We ran hybrid DFT (HSE06) on Pt3Cu2Ge (space group #65) and found that its volume per atom is 13.9 Å^3/atom. When CaSiGeO5 (space group C2/c) is calculated with rigid-ion Morse (force field), the GH is 73.97 GPa, the Hill Young's modulus EH is 191.6 GPa, the ω_max(Γ) of the simulation cell is 944.2 cm-1, the ΔH_mix relative to CaGe2O5 (C2/c) and CaSi2O5 (C2/c) is -78.34 meV atom⁻¹, the VRH Poisson's ratio is 0.295 and the longitudinal wave speed cL in a polycrystal is 7.858 km/s. When epsilon-Au3In (-3% strain applied along the [001] axis) is calculated with DFT-PBEsol, the volume per atom is 17.8 Å^3/atom. When unstrained Au3In (Pmmn) is measured, the volume is 17.98 Å³/atom (diffraction). We ran SevenNet-0 (machine-learned potential) on Rb2HOCl (space group P21/m) and found that its B0 is 14 GPa. We ran DFT-PBEsol on GaBAl4N6 (space group #8) and found that its hole conductivity effective mass (directional harmonic mean) is 0.639 m0, its GH is 131.2 GPa, its Hill Young's modulus EH is 327.5 GPa, its ω_max(Γ) of the simulation cell is 794.6 cm-1, its ΔH_mix relative to GaAl2N3 (Imm2) and BAl2N3 (Imm2) is 22.53 meV atom⁻¹ and its VRH Poisson's ratio is 0.248. When NaIrF6 (space group #148) (+1.5% strain applied along the [1-100] axis) is calculated with DFT (r2SCAN) (remark: doubtful: two programs disagree under PBEsol), the volume per atom is 14.6 Å^3/atom. We ran PET-MAD-S 1.6+D3(BJ) (machine-learned potential) on In2GaAl2N5 (space group #44) and found that its formation energy is -0.82 eV per atom. When Be2HgZnS4 (space group #156) is calculated with DFT-PBEsol, the lowest zone-center optical phonon frequency (negative if imaginary) is 30.95 cm-1. When Y3Ag2Al (space group #123) is calculated with DFT (r2SCAN), the volume per atom is 23.7 Å^3/atom. We ran hybrid DFT (HSE06) on KNaCa2I2Br4 (space group #38) and found that its calculated Eg^dir is 4.530 eV. We ran r2SCAN+rVV10 on CoAsS4 (space group C2/m) and found that its lattice parameter a is 11.42 Å, its lattice parameter b is 3.347 Å, its lattice constant c is 5.781 Å, its ρ_calc is 4.000 g/cm^3, its average nearest-neighbor distance ⟨dNN⟩ is 2.268 Å and its cell angle beta (conventional cell) is 100.1 °. When SrMg2H6 (space group #123) is calculated with vdW-DF-C09, the volume per atom is 12.7 Å^3/atom. We ran GAM on La3SbBiAs (space group #15) and found that its volume per atom is 35.7 Å^3/atom. We ran hybrid DFT (HSE06) on LaPtZnAl2 (space group #107) and found that its calculated electronic band gap is 0.00 eV. We ran hybrid DFT (HSE06) on BeZn3SSe3 (space group #156) and found that its calculated electronic band gap is 2.95 eV. We ran PET-OMat-S (machine-learned potential) on Al4N3P (space group #6) and found that its lowest zone-center optical phonon frequency (negative if imaginary) is 166.8 cm-1. When Mg5CdTe6 (space group Pm) is calculated with PBEsol+D3(BJ), the calculated electronic band gap is 2.17 eV. We ran DFT (r2SCAN) on MgS2 (space group #58) (cell parameters taken from MgSe2) and found that its average nearest-neighbor distance ⟨dNN⟩ is 2.336 Å and its avg. NN distance at the S site (4 neighbors) is 2.604 Å. When SrMgS2O8 (space group #148) is calculated with PBE0+SOC, the calculated Eg^dir is 9.012 eV. We ran DFT-PBEsol on Sr2AgO2Cl (space group R-3m) and found that its GH is 18.46 GPa, its Hill Young's modulus EH is 49.81 GPa, its C11 is 85.34 GPa, its C12 is 45.30 GPa and its C13 is 36.87 GPa. When MgHg3S2Te2 (space group #38) is calculated with DFT-PBEsol, the volume per atom is 29.2 Å^3/atom. We ran AM05 on ZrAl2Si (space group #63) and found that its volume per atom is 16.5 Å^3/atom. We ran DFT-PBEsol on KCaIrH6 (space group F-43m) and found that its calculated electronic band gap is 3.10 eV. We ran PBEsol+D3 on H4NBr phase III (+0.75% strain applied along the [100] axis) (remark: without LO-TO splitting) and found that its top zone-centre optical mode is 3089 cm-1. Experiment gives unstrained H4NBr (phase II, disordered cubic (CsCl type), P-43m) a highest zone-centre phonon of 3135 cm⁻¹ (single crystal, 300 K, F2 N-H stretch (nu3), highest Raman-active fundamental, Raman scattering).